{"compound": "Cs2ScInBr6", "space_group": "Fm-3m, No. 225", "method": "PBE", "calculated energy gap [eV]": 2.37}
{"compound": "ordered CdS0.5Se0.5", "space_group": "P3m1, No. 156", "method": "HSE06@PBE", "calculated energy gap [eV]": 1.51}
{"compound": "Mn2NCl", "space_group": "P3m1", "system": "no spin", "method": "PBE", "calculated energy gap [eV]": 0.00}
{"compound": "InGa2Al3N6", "space_group": "Cm", "method": "HSE06+D3(BJ)-ATM", "calculated energy gap [eV]": 3.24}
{"compound": "InGaSe2", "system": "sheet", "method": "PBEsol", "calculated energy gap [eV]": 1.68}
{"compound": "TiV2NbO8", "space_group": "Cmmm, No. 65", "system": "uniaxially strained by -1% along [100]", "method": "PBE", "calculated energy gap [eV]": 0.00}
{"compound": "GeSe", "system": "freestanding sheet, in-plane ε_xx = ε_yy = -3%", "method": "HSE06", "remark": "doubtful: the k-points may have missed a band edge, or a crossing of bands", "calculated energy gap [eV]": 0.77}
{"compound": "α-Sn", "system": "-1% biaxial strain parallel to (111)", "method": "LDA", "calculated energy gap [eV]": 0.00, "experimental value": "unstrained Sn (α, Fd-3m): band gap 0.0 eV (300 K)"}
{"compound": "Hf4Al3C6", "space_group": "P6_3/mmc, No. 194", "method": "PBEsol", "calculated energy gap [eV]": 0.00}
{"compound": "ordered Sc0.75In0.25N", "space_group": "C2/m, No. 12", "method": "HSE06", "calculated energy gap [eV]": 2.06}
{"compound": "Hf3VCN3", "space_group": "I4mm, No. 107", "system": "+1% biaxial strain parallel to (001)", "method": "PBE", "remark": "doubtful", "calculated energy gap [eV]": 0.00}
{"compound": "In2AlPAs2", "space_group": "Cm, No. 8", "system": "external pressure of 4 GPa", "method": "HSE06@PBE", "calculated energy gap [eV]": 1.50}
{"compound": "Hf2N", "space_group": "P42/mnm", "method": "revPBE+SOC", "calculated energy gap [eV]": 0.00}
{"compound": "ordered MoS1.25Se0.75", "space_group": "P3m1, No. 156", "method": "HSE06@PBE", "calculated energy gap [eV]": 1.05}
{"compound": "ordered Ge1.5Si1.5N4", "space_group": "P-6, No. 174", "method": "PBE", "calculated energy gap [eV]": 2.84}
{"compound": "AlInO3", "space_group": "R3c, No. 161", "system": "uniaxially strained by -1.5% along [11-20]", "method": "HSE06@PBE", "calculated energy gap [eV]": 4.30}
{"compound": "zinc-blende MgS", "method": "PBE+U", "calculated energy gap [eV]": 3.36}
{"compound": "Li2CdSiS4", "space_group": "I-4", "system": "-3% uniaxial strain along [001], other dimensions held", "method": "HSE06@PBE", "calculated energy gap [eV]": 4.29, "experimental value": "unstrained Li2CdSiS4 (Pmn21): band gap 3.76 eV"}
{"compound": "ScCu2InO4", "space_group": "P-3m1", "method": "HSE06", "calculated energy gap [eV]": 2.14}
{"compound": "cubic SrF2", "space_group": "Fm-3m", "method": "HSE06", "calculated energy gap [eV]": 9.07}
{"compound": "NaCu3O2", "space_group": "R-3m", "system": "at 10 GPa", "method": "GW (G0W0@PBE)", "calculated energy gap [eV]": 2.58}
{"compound": "Ba2TiNbO6", "space_group": "P4/mmm, No. 123", "system": "at the lattice parameters of Sr2TiNbO6", "method": "PW91", "calculated energy gap [eV]": 0.00}
{"compound": "ordered Sn0.5Si0.5Se2", "space_group": "C2, No. 5", "system": "+0.5% biaxial strain parallel to (001)", "method": "HSE06@PBE", "calculated energy gap [eV]": 1.78}
{"compound": "ordered Zr0.75Ti0.25Se2", "space_group": "Amm2, No. 38", "method": "PBE+U", "calculated energy gap [eV]": 0.73}